Simulation summary

Task: estimate the PET-OMat-S (machine-learned potential) result for FeB-type TiSi (Pnma).
Answer: volume 14.9 Å³ per atom

Task: estimate the DFT (LDA) result for rhombohedral W₃Fe (R3̄m).
Answer: volume 14.3 Å³ per atom

In the lab, GaP (F-43m) shows a volume of 20.24 Å³/atom (diffraction).
Q: What does PET-OMAD-S+D3(BJ) (machine-learned potential) give for zinc-blende GaP (F-43m)?
A: The volume is 19.5 Å³ per atom.

Q: What does DFT-PBEsol give for trigonal PbSi₂CGe₂ (P3m1)?
A: The volume is 18.1 Å³ per atom.

Q: What does PET-OMat-S (machine-learned potential) give for orthorhombic Ni₄HfZrSi₄ (Cmmm) (-1% uniaxial strain along [010])?
A: The volume is 13.6 Å³ per atom.

Q: What does DFT-PBEsol give for Co4Al3Si (R3) (+1.6% biaxial strain in the (0001) plane) (remark: doubtful)?
A: The volume is 11.6 Å³ per atom.

Task: estimate the SevenNet-0 (machine-learned potential) result for HfZr3Si4 (Pm).
Answer: volume 17.7 Å³ per atom

Task: estimate the DFT-PBE result for Ta2V3CN4 (P3m1) (+2.4% biaxial strain in the (10-10) plane).
Answer: volume 10.1 Å³ per atom

Q: What does DFT-PBE give for rhombohedral Al₃GaS₆ (R3) (+1.5% uniaxial strain along [0001])?
A: The volume is 18.0 Å³ per atom.

Q: What does DFT-PBEsol give for rhombohedral Au₂BiCl (R3m)?
A: The volume is 26.2 Å³ per atom.

Q: What does PBE+D3(BJ) give for monoclinic CdGeI₄ (Pm) (-2.25% uniaxial strain along [010])?
A: The volume is 35.0 Å³ per atom.

Task: estimate the SevenNet-0 (machine-learned potential) result for rhombohedral CuGaTi₂O₆ (R3) (+0.8% uniaxial strain along [1-100]).
Answer: volume 10.6 Å³ per atom

Task: estimate the DFT-PBE result for trigonal Mg₂ZnO₃ (P3̄m1) (-2.4% uniaxial strain along [0001]).
Answer: volume 9.7 Å³ per atom

Experiment gives unstrained CsCl (Pm-3m) a volume of 35.04 Å³/atom (diffraction).
Task: estimate the AM05 result for alpha-CsCl (Pm3̄m) (+1.5% biaxial strain in the (001) plane).
Answer: volume 36.0 Å³ per atom

Task: estimate the DFT-r2SCAN result for TaNb3N4 (C2/m).
Answer: volume 10.8 Å³ per atom

Q: What does DFT (LDA) give for rhombohedral Cd₂SSe (R3m)?
A: The volume is 25.9 Å³ per atom.

Task: estimate the SevenNet-0 (machine-learned potential) result for rhombohedral Cs₂Al₂SO₃ (R3̄m).
Answer: volume 21.0 Å³ per atom

In experiments on TiO2 (P42/mnm), the volume is 10.41 Å³/atom (diffraction).
Q: What does GFN1-xTB (tight binding) give for rutile TiO₂?
A: The volume is 9.3 Å³ per atom.

Task: estimate the DFT-PBEsol result for trigonal In₃Al₃P₂Sb₄ (P3m1) (at 1 GPa).
Answer: volume 28.3 Å³ per atom

Q: What does DFT-PBE give for AgCuNiAl (F-43m)?
A: The volume is 13.6 Å³ per atom.

Task: estimate the PET-OMat-S (machine-learned potential) result for monoclinic CdZnO₂ (Cm) (started as Cm (form 2)).
Answer: volume 14.6 Å³ per atom

Q: What does DFT-PBEsol give for orthorhombic W₂C (Pbcn) (-0.8% uniaxial strain along [001])?
A: The volume is 12.3 Å³ per atom.

Task: estimate the DFT-PBEsol result for monoclinic W₂MoGe₃Si₃ (Cm).
Answer: volume 14.1 Å³ per atom

In experiments on HInO2 (Pmn21) at ambient pressure, the volume is 9.80 Å³/atom (diffraction).
Q: What does MACE-MPA-0 (machine-learned potential) give for orthorhombic HInO₂ (Pmn2₁) (at 10 GPa)?
A: The volume is 9.7 Å³ per atom.

Q: What does DFT-PBEsol give for cubic Li₃Cd (Fm3̄m) (+0.75% uniaxial strain along [111])?
A: The volume is 17.8 Å³ per atom.

Task: estimate the DFT-PBEsol result for trigonal LaYAl₂O₆ (P3̄m1).
Answer: volume 12.5 Å³ per atom

Q: What does PET-OMat-S (machine-learned potential) give for Pt2PdNiSi4 (Pm) (-0.5% biaxial strain in the (010) plane)?
A: The volume is 14.4 Å³ per atom.

In the lab, MgZn2 (P63/mmc) shows a volume of 16.23 Å³/atom (diffraction).
Q: What does PET-MAD-S 1.6 (machine-learned potential) give for C15 MgZn₂ (Fd3̄m)?
A: The volume is 16.0 Å³ per atom.

Q: What does DFT-PBEsol give for orthorhombic TiNbSi₄ (F222) (-0.75% uniaxial strain along [001])?
A: The volume is 14.0 Å³ per atom.

Task: estimate the PET-MAD-S 1.6 (machine-learned potential) result for rhombohedral Mo₂As₂O (R3̄m) (-1.5% uniaxial strain along [0001]).
Answer: volume 19.6 Å³ per atom

Q: What does DFT-PBEsol give for tetragonal ScCd₂AsO₆ (P4/mmm)?
A: The volume is 11.6 Å³ per atom.

Q: What does DFT-r2SCAN give for cubic TaV₃C₄ (Pm3̄m)?
A: The volume is 9.6 Å³ per atom.